Computed values

Crystal & Symmetry & System & measured & Functional & Remark & Result \\
\hline
tetragonal Ni8Zn & I4/mmm, tetragonal & +1% uniaxial strain along [110] & - & PET-OMat-S (machine-learned potential) & - & atomic volume 11.0 Å3/atom \\
CaV2O4 & Fd-3m & - & CaV2O4 (Pnma): optical gap = 0.07 eV (onset of optical conductivity, optical conductivity from reflectivity) & MN15 & doubtful: the k-mesh, or the interpolation on it, may be too coarse & computed band gap 1.03 eV \\
ScCoNiGe2 & I-4m2 & - & - & PBEsol & - & formation enthalpy -0.60 eV per atom \\
tetragonal TiPt2Al & P4/mmm, tetragonal & - & - & LDA & - & N(E) within ~0.2 eV of E_F 0.749 states/eV per atom; Fermi velocity averaged over the Fermi surface 3.511 10⁵ m/s \\
trigonal HfSn2PtS8 & P3m1, trigonal & - & - & HSE06 & - & computed band gap 1.57 eV \\
BeZrIrAl & P-43m & - & - & LAK & - & N(E) within ~0.4 eV of E_F 0.418 states/eV per atom; energy relative to the F-43m ordering 122.4 meV atom⁻¹ \\
tetragonal YHfGe & I4/mmm, tetragonal & - & - & PET-MAD-S 1.6 (machine-learned potential) & - & atomic volume 23.0 Å3/atom \\
BeMnS2 & I-42d & at 4.5 GPa & - & LAK & doubtful & conduction-band effective mass 2.39 m_0 \\
hexagonal ordered Sn1.5Ge0.5N & P63/mmc, hexagonal & - & - & r2SCAN & - & N(E) within ~0.4 eV of E_F 0.331 states/eV per atom \\
orthorhombic BaSrPdAg3Ga4 & I212121, orthorhombic & +1.5% uniaxial strain along [001] & - & r2SCAN & - & atomic volume 22.2 Å3/atom \\
M'-LuTaO4 & P2/c & +2% biaxial strain in the (100) plane & unstrained LuTaO4 (P2/c): volume = 11.92 Å³/atom (diffraction) & PET-MAD-S 1.6 (machine-learned potential) & - & atomic volume 12.1 Å3/atom \\
Cs2AgCl & Cmcm & - & - & SevenNet-0 (machine-learned potential) & - & formation enthalpy -1.08 eV per atom \\
monoclinic RuAsSe & P21/c, monoclinic & - & - & HSE06 & - & atomic volume 17.2 Å3/atom \\
trigonal ordered HgBeSe0.5Te1.5 & P3m1, trigonal & +2.4% biaxial strain in the (10-10) plane & - & PET-OMAD-S (machine-learned potential) & - & strain energy per atom 8.531 meV atom⁻¹; mean biaxial stress (tension positive) 2.135 GPa \\
hexagonal Y3RuSn3Ge2 & P-62m, hexagonal & - & - & HSE06 & - & formation enthalpy -0.72 eV per atom \\
TaGeW2Si2 & Amm2 & at 10 GPa & - & PBEsol & - & atomic volume 14.2 Å3/atom \\